Computed values

tetragonal FeMnCr₆ (space group P4/mmm, #123), platinum incorporated on the iron sublattice, 1 in every 4 substituted | r²SCAN (remark: doubtful: the cells may be in different spin or electronic states, so their differences needn't come from the stated change) | substitution energy -2.10 eV
orthorhombic iodine (I) (space group Cmcm, #63), neutral single vacancy (site 2 of 2), 32-atom supercell | rVV10 (remark: doubtful: it relaxed to a cell whose proportions differ from the given one's by over 8%) | calculated width of the largest electronic gap close to E_F 0.838 eV | calculated energy of the lowest unoccupied state relative to the highest occupied state 0.000 eV; vs expt.: undoped I (Cmce): band gap = 1.3 eV
monoclinic BaI₂O₆ (space group C2/c, #15) | r2SCAN+D3(BJ)-ATM | E_form -1.25 eV atom⁻¹; vs expt.: formation enthalpy = -997.5 kJ/mol (298 K)
orthorhombic RhLuLiSb (space group Imm2, #44) | PBE0+SOC | V/N 17.3 A^3/atom
rhombohedral GaAuS₂ (space group R3̄m, #166) | HSE06 | calculated width of the largest electronic gap close to E_F 1.547 eV | calculated energy of the lowest unoccupied state relative to the highest occupied state 1.547 eV
monoclinic Nb₃Ti₅C₄ (space group Cm, #8) | HSE06 | near-Fermi-level density of states (DOS, window half-width ≈ 0.4 eV) 0.431 states/eV per atom
θ-TaN (space group P-6m2), Mo substituting for Ta, 1 in 18 | r2SCAN+SOC | near-Fermi-level density of states (DOS, window half-width ≈ 0.4 eV) 0.085 states/eV per atom
tetragonal SnFe₂U₂ (space group P4/mbm, #127), (1 0 0) surface plane, 7.2 Å thick film | r²SCAN (remark: doubtful) | workfunction 3.21 eV
monoclinic In₂NP (space group Cm, #8), neutral oxygen interstitial, 36-atom supercell, elemental reference states | HSE06 (remark: doubtful: it includes the strain energy of another functional's geometry) | E_form -1.40 eV
tetragonal GaZn₂Co₂ (space group P4/mbm, #127), (1 0 0) surface plane, 8.8 Å thick film | AM05 | near-Fermi-level density of states (DOS, window half-width ≈ 0.2 eV) 0.760 states/eV per atom | spin polarisation in the vicinity of the Fermi level -48.44 % | max. atomic spin moment m_s 1.237 Bohr magnetons
cubic strontium nitride hydride (Sr₂NH) (space group Fd3̄m, #227) | GGA-PBEsol | E_form -0.72 eV atom⁻¹
hexagonal PtCo₄Fe (space group P6/mmm, #191), (101̄0) surface plane, 10.4 Å thick film | HSE06 (remark: doubtful: it includes the strain energy of another functional's geometry) | surface energy γ 1.78 J/m²